First-principles data

Within r²SCAN+U, monoclinic Ag₂Ni₃O₆ (C2/m) is found to have a largest atomic moment of 1.65 μB, a magnetisation of 0.00 T and a lead of parallel spins over the best other order of -11 meV per magnetic atom.
Experimentally, BaRuO3 (3C cubic perovskite, Pm-3m) has a saturation moment per atom of 0.16 μB. Within DFT-r2SCAN, 4H-BaRuO3 (P63/mmc) is found to have a largest atomic moment of 0.94 μB, a magnetisation of 0.00 T, a size of the spin polarisation at Fermi level of 0.00 % and a lead of parallel spins over the best other order of -9 meV per magnetic atom.
Within DFT-HSE06, triclinic KCu₇Mn₄Ge₄Se₁₆ (P1) is found to have a largest atomic moment of 4.43 μB and a magnetisation of 0.00 T.
Within DFT-r2SCAN, monoclinic La₂₃TcO₂₄(O₂)₁₂ (Pm) (remark: the magnetic order is undecided) is found to have a largest atomic moment of 2.30 μB, a magnetisation of 0.04 T and a lead of parallel spins over the best other order of -1 meV per magnetic atom.
tetragonal Bi₂NiO₄ (P4₂/mbc) was studied in DFT-r2SCAN, where its largest atomic moment equals 1.63 μB, its magnetisation equals 0.00 T and its lead of parallel spins over the best other order equals -12 meV per magnetic atom.
Within DFT-HSE06, trigonal Ca₂La₂Mn₂O₉ (P321) (remark: the magnetic order is undecided) is found to have a largest atomic moment of 2.52 μB, a magnetisation of 0.12 T and a lead of parallel spins over the best other order of -2.5 meV per magnetic atom.
Within r²SCAN+U, triclinic Cu₃Ge₂Nb₂O₁₂ (P1̄) (remark: the magnetic order is undecided) is found to have a largest atomic moment of 0.73 μB, a magnetisation of 0.00 T and a lead of parallel spins over the best other order of 0.0 meV per magnetic atom.
In experiments on Fe2AlB2 (Cmmm), the ordered moment is 1.3 μB (for Fe, 8 K, neutron powder diffraction) and the saturation moment per atom is 0.5 μB (orthorhombic AlFe2B2 type, powder, SQUID magnetometry). orthorhombic Fe₂AlB₂ (Cmmm) was studied in DFT-r2SCAN, where its largest atomic moment equals 1.56 μB, its magnetisation equals 0.77 T, its size of the spin polarisation at Fermi level equals 77 % and its lead of parallel spins over the best other order equals 15 meV per magnetic atom.
triclinic GdBi₁₅Te₁₅Se₁₆S (P1) was studied in r²SCAN+rVV10 (remark: the magnetic order is undecided), where its largest atomic moment equals 7.01 μB.
orthorhombic HfZr₃Pd₂ (Fmm2) was studied in DFT-r2SCAN (remark: the magnetic order is undecided), where its largest atomic moment equals 0.21 μB, its magnetisation equals 0.06 T, its size of the spin polarisation at Fermi level equals 1 % and its lead of parallel spins over the best other order equals 3 meV per magnetic atom.
Within DFT-r2SCAN, orthorhombic CoNi₄Al₃ (Cmmm) is found to have a largest atomic moment of 1.55 μB, a magnetisation of 0.00 T, a size of the spin polarisation at Fermi level of 0.00 % and a lead of parallel spins over the best other order of -69 meV per magnetic atom.
rhombohedral Ni₇Ti₉O₂₄ (R3) was studied in DFT-r2SCAN (remark: the magnetic order is undecided), where its largest atomic moment equals 1.57 μB, its magnetisation equals 0.34 T, its size of the spin polarisation at Fermi level equals 100 % and its lead of parallel spins over the best other order equals 4 meV per magnetic atom.
Within DFT-r2SCAN, Ta4FeSiB2 (I4/mcm) is found to have a largest atomic moment of 2.19 μB, a magnetisation of 0.00 T, a size of the spin polarisation at Fermi level of 0.00 % and a lead of parallel spins over the best other order of -24 meV per magnetic atom.
Within DFT-r2SCAN, tetragonal Zr₉Au₄C₆ (I4/mmm) (remark: the magnetic order is undecided) is found to have a largest atomic moment of 0.20 μB, a magnetisation of 0.00 T, a size of the spin polarisation at Fermi level of 0.00 % and a lead of parallel spins over the best other order of -4 meV per magnetic atom.
orthorhombic CaV₂O₅ (Pmmn) was studied in DFT-r2SCAN, where its largest atomic moment equals 0.69 μB, its magnetisation equals 0.00 T and its lead of parallel spins over the best other order equals -19 meV per magnetic atom.
Measurements on CaMnO3 (Pnma) find an ordered moment of 2.7 μB (perovskite, for Mn, 97% of Mn as Mn4+). perovskite calcium manganate (Pnma) was studied in DFT-HSE06, where its largest atomic moment equals 2.54 μB, its magnetisation equals 0.00 T and its lead of parallel spins over the best other order equals -37 meV per magnetic atom.
cubic ZrNi₄Sn (F4̄3m) was studied in DFT-r2SCAN, where its largest atomic moment equals 0.21 μB, its magnetisation equals 0.09 T, its size of the spin polarisation at Fermi level equals 24 % and its lead of parallel spins over the best other order equals 5 meV per magnetic atom.
Experiment gives FeCo (Pm-3m) an ordered moment of 2.9 μB (for Fe, ordered alloy, neutron diffraction and magnetometer) and a saturation magnetisation of 2.433 T (wairauite). Within OFR2, alpha′-FeCo is found to have a largest atomic moment of 2.88 μB, a magnetisation of 2.41 T, a size of the spin polarisation at Fermi level of 54 % and a lead of parallel spins over the best other order of 240 meV per magnetic atom.
Within DFT-r2SCAN, cubic Sc₇Co₁₂Ni₅ (P4̄3m) is found to have a largest atomic moment of 1.61 μB, a magnetisation of 0.55 T, a size of the spin polarisation at Fermi level of 53 % and a lead of parallel spins over the best other order of 76 meV per magnetic atom.
orthorhombic GdHfTaO₆ (Pna2₁) was studied in DFT-r2SCAN (remark: the magnetic order is undecided), where its largest atomic moment equals 6.88 μB, its magnetisation equals 0.00 T and its lead of parallel spins over the best other order equals 0.0 meV per magnetic atom.
Ni6RuZn (Fm-3m) was studied in DFT-r2SCAN, where its largest atomic moment equals 1.44 μB, its magnetisation equals 0.68 T, its size of the spin polarisation at Fermi level equals 49 % and its lead of parallel spins over the best other order equals 37.4 meV per magnetic atom.
Within DFT-r2SCAN, orthorhombic WFeSi (Ama2) is found to have a largest atomic moment of 1.57 μB, a magnetisation of 0.00 T, a size of the spin polarisation at Fermi level of 0.00 % and a lead of parallel spins over the best other order of -8 meV per magnetic atom.
Within DFT-r2SCAN, Fe7Ni16B6 (F-43m) is found to have a largest atomic moment of 3.34 μB, a magnetisation of 1.01 T, a size of the spin polarisation at Fermi level of 49 % and a lead of parallel spins over the best other order of 41.8 meV per magnetic atom.
orthorhombic TiPd₅In₄ (Cmmm) was studied in DFT-r2SCAN (remark: the magnetic order is undecided), where its largest atomic moment equals 0.34 μB, its magnetisation equals 0.00 T, its size of the spin polarisation at Fermi level equals 0.00 % and its lead of parallel spins over the best other order equals -1 meV per magnetic atom.
Within DFT-r2SCAN, hexagonal TiCoGa (P6̄2m) (remark: the magnetic order is undecided) is found to have a largest atomic moment of 0.93 μB, a magnetisation of 0.03 T, a size of the spin polarisation at Fermi level of 12 % and a lead of parallel spins over the best other order of -15 meV per magnetic atom.
FeIr2Be (Fm-3m) was studied in DFT-r2SCAN, where its largest atomic moment equals 3.28 μB, its magnetisation equals 0.98 T, its size of the spin polarisation at Fermi level equals 77 % and its lead of parallel spins over the best other order equals 115 meV per magnetic atom.
rhombohedral HfVO₃ (R3̄) was studied in r²SCAN+U, where its largest atomic moment equals 2.22 μB, its magnetisation equals 0.00 T and its lead of parallel spins over the best other order equals -113 meV per magnetic atom.
ScNi3 (P63/mmc) was studied in DFT-r2SCAN (remark: the magnetic order is undecided), where its largest atomic moment equals 0.27 μB, its magnetisation equals 0.13 T, its size of the spin polarisation at Fermi level equals 74 % and its lead of parallel spins over the best other order equals 2 meV per magnetic atom.
Within DFT-r2SCAN, monoclinic Nd₂ThPt₂ (C2/m) (remark: 4f moments left out) is found to have a largest atomic moment of 0.13 μB, a magnetisation of 0.05 T and a size of the spin polarisation at Fermi level of 14 %.
Within r²SCAN+rVV10, NiSnF8 (Imm2) is found to have a largest atomic moment of 0.67 μB and a magnetisation of 0.00 T.
trigonal V₂CSe₂ (P3̄m1) was studied in DFT-r2SCAN (remark: the magnetic order is undecided), where its largest atomic moment equals 0.25 μB, its magnetisation equals 0.00 T, its size of the spin polarisation at Fermi level equals 0.00 % and its lead of parallel spins over the best other order equals -2 meV per magnetic atom.
Within DFT-HSE06, tetragonal Ca₇PbCu₈O₁₆ (P4/mmm) is found to have a largest atomic moment of 0.65 μB and a magnetisation of 0.00 T.